First-principles data

formula; symmetry; theory; volume [Å^3/atom]; experiment
hcp rhenium; No. 194; DFT-PBE; 15; volume 14.71 Å³/atom (diffraction)